Computed values

| crystal | symmetry | system | theory | remark | result | observed |
|---|---|---|---|---|---|---|
| Rb | Im-3m | - | DFT-LDA | - | density of states within about 0.4 eV of the Fermi energy 0.911 states/eV per atom | - |
| delafossite AgInO2 | - | P = 10 GPa | DFT (PBEsol) | - | lattice parameter along the a axis 3.180 Å; c lattice constant 18.67 Å; mass density 7.756 g/cm3; mean distance to the closest neighbouring atom 2.049 Å; min. Ag–1NN distance 2.020 Å; maximum distance from Ag to its first-shell neighbors 2.020 Å | AgInO2 (3-layer polytype, R-3m) at ambient pressure: a = 3.276, c = 18.875 Å (powder X-ray diffraction) |
| wurtzite SiGe | P63mc | biaxially strained by +3.6% in the (0001) plane | hybrid DFT (HSE06) | - | calculated smallest direct gap 0.455 eV | - |
| HfTa2CN2 | P3m1 | - | DFT (r2SCAN) | - | volume per atom 11.1 Å^3/atom | - |
| rock-salt PbSe | Fm-3m | -1.6% biaxial strain in the (001) plane | HSEsol | - | calculated energy band gap 0.50 eV | unstrained PbSe (halite, Fm-3m): band gap = 0.27 eV |
| 2H-ScCuO2 | P63/mmc | - | revTPSS | - | volume per atom 12.9 Å^3/atom | volume = 12.77 Å³/atom (100 K, diffraction) |
| ZB GaAs | - | P = 0.5 GPa | DFT (PBEsol) | - | mean κ_lat (T = 300 K) 38.64 W/(m K); mean κ_lat of the monoisotopic crystal at T = 300 K 39.47 W/(m K) | GaAs (zincblende, F-43m) at ambient pressure: thermal conductivity = 0.44 W/(cm K) (300 K) |
| Nb2C | P-3m1 | at 12 GPa | DFT (PBEsol) | - | ΔV/V -4.566 % | - |
| CsCl-type CoAl | - | P = 6 GPa | DFT (PBEsol) | - | lattice parameter along the a axis 2.795 Å; mass density 6.533 g/cm3; mean distance to the closest neighbouring atom 2.421 Å; min. Al–1NN distance 2.421 Å; maximum distance from Al to its first-shell neighbors 2.421 Å; ΔV/V -2.803 % | CoAl (B2, Pm-3m) at ambient pressure: density = 6.14 g/cm³ (from lattice parameters); CoAl (CsCl type, Pm-3m) at ambient pressure: a = 2.855 Å |
| indium scandium nitride InSc2N3 | I-4m2 | - | DFT (PBEsol) | - | mass density 4.680 g/cm3; mean distance to the closest neighbouring atom 2.102 Å; lattice parameter along the a axis 3.479 Å; c lattice constant 14.47 Å; mean distance between the scandium site and the 4 closest atoms 2.093 Å | - |
| 3R-CaSi2 | R-3m | ε_[1-100] = -2.4%, uniaxial | DFT (PBEsol) | - | electron-phonon resistivity at 300 K 31.4 micro-ohm cm | unstrained CaSi2 (3-layer polytype, R-3m): resistivity = 33.2 μΩ cm (polycrystal, 273 K) |
| aluminum germanide Al2Ge | I4/mcm | - | SCAN | - | density of states within about 0.2 eV of the Fermi energy 0.377 states/eV per atom | - |
| cesium lithium fluoride CsLi3F4 | Pm-3m | - | DFT (PBEsol) | doubtful: the cell and its end members may not have kept one structure | enthalpy of mixing ΔH_mix from the Fm-3m end members LiF and CsF 589.8 meV atom⁻¹ | - |
| SnSiO4 | I41md | - | DFT (PBEsol) | - | εs 47.0 | - |
| Ge3Si | P-4m2 | - | DFT (r2SCAN) | - | formation energy per atom 0.01 eV per atom | - |
| hafnium phosphide HfP2 | P6/mmm | - | MACE-MPA-0 (machine-learned potential) | - | volume per atom 16.7 Å^3/atom | - |
| magnesium cadmium selenide MgCdSe2 | P3m1 | same cell size and shape as MgZnSe2 | MS2 | - | effective mass of electrons 0.17 m_0 | - |
| Ga2AsN | P-4m2 | - | PET-OMAD-S (machine-learned potential) | - | modulus of rigidity (Hill average) 61.75 GPa; Young's modulus E in the Hill approximation 154.6 GPa; highest zone-center phonon frequency of the computed cell 470.5 cm^-1; enthalpy of mixing ΔH_mix from the F-43m end members GaAs and GaN 294.1 meV atom⁻¹; νH 0.252; longitudinal wave velocity of the polycrystalline aggregate 5.679 km/s | - |
| Y-Ti-Ga compound YTiGa | P4/nmm | - | DFT (r2SCAN) | without LO-TO splitting | maximum zone-center phonon frequency (no LO-TO splitting) 251 cm^-1 | - |
| indium aluminum nitride InAlN2 | P3m1 | biaxially strained by -2.4% in the (10-10) plane | PBEsol on HSE06 bands+SOC | - | electron mobility (directional average, 300 K) 766.3 cm² V⁻¹ s⁻¹; average electron mobility in the strained plane at 300 K 751.9 cm² V⁻¹ s⁻¹; electron mobility perpendicular to the strained plane at 300 K 795.3 cm² V⁻¹ s⁻¹; μh (300 K, directional average) 57.88 cm² V⁻¹ s⁻¹; mean μp within the strained plane at T = 300 K 71.47 cm² V⁻¹ s⁻¹; component of the hole mobility tensor normal to the strained plane at 300 K 30.71 cm² V⁻¹ s⁻¹ | - |
| CdBeSSe | P3m1 | - | MACE-MPA-0+D3(BJ) (machine-learned potential) | - | formation energy per atom -0.69 eV per atom | - |
| HfNb2C | P63/mmc | - | DFT (PBEsol) | without LO-TO splitting | maximum zone-center phonon frequency (no LO-TO splitting) 632 cm^-1 | - |
| Sc2GaC2 | I4/mmm | - | DFT (r2SCAN) | - | ρ × λ parallel to the c axis 15.95 10⁻¹⁶ Ω m² | - |
| WC-type MoC | - | ε_[11-20] = +1.5%, uniaxial | DFT (PBE) | - | volume per atom 10.5 Å^3/atom | - |